DFT results

PtNi3Rh [Cm, #8] / r2SCAN / net spin moment 0.75 μB/atom
WCo3 [I4/mmm], (100) surface, 5.3 Å film / r2SCAN (remark: doubtful) / net spin moment 0.76 μB/atom
CuLiNaF6 (11-20) [P312, #149], 10.1 Å thick film / r2SCAN / net spin moment 0.18 μB/atom
MnRbCs2O4 (100) [Imm2, #44], 15.7 Å thick film / GAM / net spin moment 0.25 μB/atom
Cs2CuAgCrTe4 [Cm] / r²SCAN+rVV10 / net spin moment 0.31 μB/atom
Pt4Ta3, (110)-oriented slab, ca. 7 Å thick, outermost tantalum exchanged for molybdenum / EV93 / net spin moment 0.15 μB/atom
AlZnFeMn [Pmmm, #47] / r2SCAN / net spin moment 1.37 μB/atom
Al3Co2Fe (110) [P4/mmm, #123], 4.0 Å thick film / r2SCAN / net spin moment 0.83 μB/atom
CsCl-type NpAs / PBEsol / net spin moment 1.94 μB/atom
Ta2NiO6 (001) [P4_2/mnm, #136], 18.0 Å thick film / EV93 / net spin moment 0.22 μB/atom
Al2Ag2Co [R3m, #160] / PBEsol / net spin moment 0.19 μB/atom
Cu2Ni7 [P-31m, #162] / HSE06 / net spin moment 0.60 μB/atom
Ni6VGe6 [P6/mmm, #191] / r²SCAN+rVV10 / net spin moment 0.19 μB/atom
FeCa4O5 (001) [I4/m, #87], 9.4 Å thick film / HISS / net spin moment 0.40 μB/atom
VTiO4 (010) [Imm2, #44], 7.5 Å thick film / HSEsol / net spin moment 0.17 μB/atom
Ni12Co5Fe [Cmmm, #65] / r²SCAN+rVV10 / net spin moment 1.13 μB/atom
GaCo3Y4 [Pmm2, #25] / HSE06 / net spin moment 0.30 μB/atom
VFe8 [I4/mmm] / r²SCAN-L (remark: doubtful) / net spin moment 1.88 μB/atom
CrLa3O [Pm-3m, #221] / HSE06 / net spin moment 0.82 μB/atom
Cu5Ni6Ir [Immm, #71] / r2SCAN / net spin moment 0.29 μB/atom
Al3NiTi2 (10-10) [P6_3/mmc, #194], 13.2 Å thick film / PBEsol / net spin moment 0.18 μB/atom
TiErGe [P4/nmm, #129] / LDA+U / net spin moment 0.81 μB/atom; vs measured: saturation moment per atom 2.767 μB (polycrystal, in a saturating field, 2 K, magnetisation isotherm up to 7 T)
VHf2Se6 [P-31m] / HSE06 / net spin moment 0.15 μB/atom
Cr2B [I4/mcm], (100) surface, 10.2 Å film / r2SCAN (remark: doubtful) / net spin moment 0.40 μB/atom